{"formula": "half-Heusler HfNiSi", "xc": "PW91", "bulk modulus B0 [GPa]": 159}
{"formula": "tetragonal AgCuCl2", "sg": "No. 115", "xc": "PBE+D3", "remark": "doubtful: it relaxed to a cell whose proportions differ from the given one's by over 8%", "theoretical direct band gap [eV]": 0.822}
{"formula": "1T-HfSe2", "sg": "P-3m1", "case": "at 4 GPa", "xc": "B3LYP", "theoretical direct band gap [eV]": 2.426, "experiment": "HfSe2 (1T, P-3m1) at ambient pressure: smallest direct gap 2.02 eV (reflectivity)"}
{"formula": "hexagonal BN", "sg": "No. 187", "case": "-3% equibiaxial strain in (0001)", "xc": "rev-vdW-DF2", "electron effective mass [m_0]": 0.78}
{"formula": "Hf2TiN3", "sg": "Immm", "case": "-0.8% biaxial strain in the (001) plane", "xc": "PBE", "longest Hf bond length in the first coordination shell [Å]": 2.255, "strain component in the direction normal to (001) [%]": 0.588}
{"formula": "cubic TiRu", "sg": "No. 221", "case": "constrained to the ZrRu lattice", "xc": "PBE", "electronic density of states near the Fermi level (within about 0.2 eV) [states/eV per atom]": 0.287, "⟨vF⟩ [10⁵ m/s]": 5.663, "Voigt–Reuss–Hill shear modulus [GPa]": 62.47, "aggregate Young's modulus Y (VRH) [GPa]": 151.6, "elastic stiffness coefficient c11 [GPa]": 222.7, "elastic stiffness coefficient c12 [GPa]": 20.75}
{"formula": "monoclinic AuAlMo2O8", "sg": "No. 3", "xc": "PW91", "theoretical band-gap energy [eV]": 0.49}
{"formula": "tetragonal Ag3Pd3Sb2", "sg": "No. 119", "xc": "MACE-MPA-0 (machine-learned potential)", "Voigt–Reuss–Hill shear modulus [GPa]": 20.80, "aggregate Young's modulus Y (VRH) [GPa]": 58.30, "elastic stiffness coefficient c11 [GPa]": 116.6, "elastic stiffness coefficient c12 [GPa]": 96.56, "elastic stiffness coefficient c13 [GPa]": 84.43, "elastic stiffness coefficient c33 [GPa]": 125.2}
{"formula": "cubic Ta6AuCu", "sg": "No. 200", "xc": "EAM (force field)", "Voigt–Reuss–Hill shear modulus [GPa]": 41.85, "aggregate Young's modulus Y (VRH) [GPa]": 115.0, "elastic stiffness coefficient c11 [GPa]": 266.5, "elastic stiffness coefficient c12 [GPa]": 94.73, "elastic stiffness coefficient c44 [GPa]": 24.69}
{"formula": "tetragonal Ir5Sn7", "sg": "No. 107", "xc": "PET-OMAD-S (machine-learned potential)", "average volume per atom [Å³/atom]": 19.7}
{"formula": "tetragonal Mn3Ga", "xc": "PBEsol", "electronic density of states near the Fermi level (within about 0.2 eV) [states/eV per atom]": 0.869, "⟨vF⟩ [10⁵ m/s]": 2.789, "spin polarization near the Fermi level [%]": -48.98, "max. atomic spin moment ms [μ_B]": 2.496, "experiment": "ordered moment 3 μB (powder, for Mn, neutron diffraction)"}
{"formula": "trigonal YGa2N3", "sg": "No. 156", "xc": "HSE06@PBE", "theoretical direct band gap [eV]": 2.316}